Simulation summary

| Crystal | Symmetry | System | Theory | Remark | Result | expt. |
|---|---|---|---|---|---|---|
| crystal of CuGaSe2 grown at anion share 1, copper share 1 and a temperature of 700 °C, with lithium doping of 10^19 per cm³ | - | - | HSE with 33% exact exchange | - | acceptor energy level 0.0408 eV | - |
| HF with O=C(O)C(F)Cl at 250 °C and 5000 Pa | - | - | B3LYP-D3(BJ) saddle energies with OrbMol vibrations in Eyring rates | the pressure is the additive's, beside 1,000 Pa of HF | relative contribution of the additive-assisted pathway to the total nitride etch rate 0.90; log10 of the nitride etching rate in nm min⁻¹ -1.89; log10 selectivity towards nitride 3.80 | - |
| dilute solid solution of gallium in silver held at 415 °C and −1.2 GPa | - | - | PBEsol energies in the five-frequency model | positive pressure is hydrostatic tension | Arrhenius activation energy of the solute diffusivity 1.68 eV | - |
| (2/3 CN + 1/3 As)/3C-SiC(111) (Si face, ε = −3%) | - | - | DFT (PBEsol) | - | reaction energy for surface grafting 0.569 eV per site | - |
| Mg2PdAg | Fm-3m | - | r2SCAN meta-GGA | - | mass per unit volume 6.52 g/cm³; E_compound − E_competing phases 7 meV atom⁻¹; cohesive energy per atom 3.06 eV per atom; density of states at the Fermi energy 0.31 per eV per atom | - |
| Mg2CaF6 | P-31m | - | a hybrid's calculation of manganese's light (HSE06 ΔSCF on r²SCAN+U's structure, scaled to measurement) | - | Mn²⁺ emission energy 2.46 eV | - |
| InTeI | P21/c | - | r²SCAN+rVV10 | - | ΔEf -0.53 eV per atom | - |
| AgLaO2 | R-3m | - | r2SCAN meta-GGA | - | surface energy weighted by Wulff facet area fractions 0.61 J/m²; area fraction of the dominant facet family in the Wulff shape 85 %; ECS flatness 1; elongation of the equilibrium crystal habit 1.51; sphericity (Wulff construction) 0.83; energy of formation of a 5 nm nanocrystal -2.261 eV per atom | - |
| NiCeSi | I41md | - | r2SCAN meta-GGA | - | magnetization M 0.20 μ_B/atom | - |
| ThOS | P4/nmm | - | HSE06 hybrid DFT | - | calculated band-gap energy 2.02 eV | optical gap = 2.22 eV (at an unstated temperature, by optical absorption, on a single crystal) |
| Zr2Si2AsTe | P4/nmm | - | r2SCAN meta-GGA | - | mass per unit volume 5.91 g/cm³; E_compound − E_competing phases 31 meV atom⁻¹; cohesive energy per atom 5.17 eV per atom; density of states at the Fermi energy 0.24 per eV per atom | - |
| complex of a 4-fold coordinated vacancy with neighboring Ta and Al atoms in HfO2 for Δμ(O) = −1.8 eV | - | - | VASP (PBEsol, Makov-Payne) | - | optical trap energy of the first electron 2.46 eV; U (correlation energy) 0.146 eV | - |
| beryllium-doped GaAs with a dopant concentration of 10^19.72 cm⁻³, grown at 750 °C and anion share 0.7 | - | - | Our DFT code (r²SCAN) | - | log10 of the hole concentration in cm⁻³ 19.72; log₁₀ of the concentration of compensating charges in cm⁻³ 14.64; thermodynamic supersaturation -0.382 eV | - |
| GeSi alloy (Si fraction: 20%, dopant: Ga, doping level: 10^19.7/cm³, growth temperature: 800 °C) | - | - | VASP (PBEsol with hybrid band edges) | in holes, at the solubility limit | log10 doping limit (cm⁻³) 20.44 | - |
| Cd3Cu | P63/mmc | - | r2SCAN meta-GGA | - | mass per unit volume 9.08 g/cm³; E_compound − E_competing phases 55 meV atom⁻¹; cohesive energy per atom 1.73 eV per atom; density of states at the Fermi energy 0.23 per eV per atom | - |
| CN\|Si4\|CN at −0.48% strain with 25×10¹² holes per cm² | - | - | Our DFT code (LDA, charged gate) | - | ΔEg (Stark) -34 meV; applied gate bias -6.60 V; capacitive equivalent thickness 1.72 nm | - |
| Zr3AuN2 | Cmcm | (010) surface plane | r2SCAN meta-GGA | - | surface energy per unit area 1.63 J/m² | - |
| niobium-doped MoSe2 with a dopant concentration of 10^20.7 cm⁻³, annealed at 675 °C after growth at 1100 °C, an anion share of 0.72 and a hydrogen partial pressure of 10^−4 bar | - | - | Our DFT code (r²SCAN) | in holes, at the solubility limit | log10 doping limit (cm⁻³) 21.01 | - |
| 10^20.4 cm⁻³ Al-doped 4H-SiC from growth at 2200 °C and anion share 1 | - | - | HSE06 with charged-cell correction | - | acceptor energy level 0.213 eV | - |
| Pd2AcP2 | I4/mmm | (103) surface plane | RPBE | - | E_ads(H) from RPBE 0.05 eV; CO adsorption energy (RPBE) -0.35 eV; RPBE adsorption energy difference ΔE_H − ΔE_CO 0.40 eV | - |
| GaAcO3 | Pm-3m | - | r2SCAN meta-GGA | - | magnetization M 0.00 μ_B/atom | - |
| CuAcC | C2/m | (11-2) surface plane | r2SCAN meta-GGA | - | surface energy per unit area 0.72 J/m² | - |
| In2Ra3O5I2 | I4/mmm | (001) surface plane | HSE06, with the vacuum from r²SCAN+rVV10 | - | HSE06-calculated ionization energy (IE) 7.10 eV; hybrid-functional (HSE06) electron affinity at the most stable facet 5.00 eV | - |
| brannerite-type V2ZnO6 | - | - | r2SCAN meta-GGA | - | mean atomic volume 11.1 Å3/atom | V2ZnO6 (C2): volume = 11.07 Å³/atom (diffraction) |
| Al8MgBa3 | R-3m | - | r2SCAN meta-GGA | - | mean atomic volume 24.5 Å3/atom | - |
| Pd2Zr | I4/mmm | (001) surface plane | r2SCAN meta-GGA | - | surface energy per unit area 1.71 J/m² | - |
| NiLaAs | P-6m2 | (0001) surface plane, spin-restricted | DFT (PBE) | - | surface energy per unit area 1.27 J/m² | - |
| ZnPbLi2O4 | I-4 | - | r²SCAN+rVV10 | - | magnetization M 0.00 μ_B/atom | - |
| Sr–O in 4 nm of Ga18In18N36 | - | - | VASP (PBE+U) | - | trap energy ET − EV 0.3481 eV; internal quantum efficiency under 1000 A/cm² injection 36.1 % | - |
| Mo3KSe3 | P63/m | (10-10) surface plane | DFT (PBE) | - | surface energy per unit area 0.13 J/m² | - |
| Lu3CeN4 | Pm-3m | - | DFT (PBE) | - | magnetization M 0.00 μ_B/atom | - |
| GaZn2Ir | F-43m | - | DFT (PBE) | - | mean atomic volume 14.5 Å3/atom | - |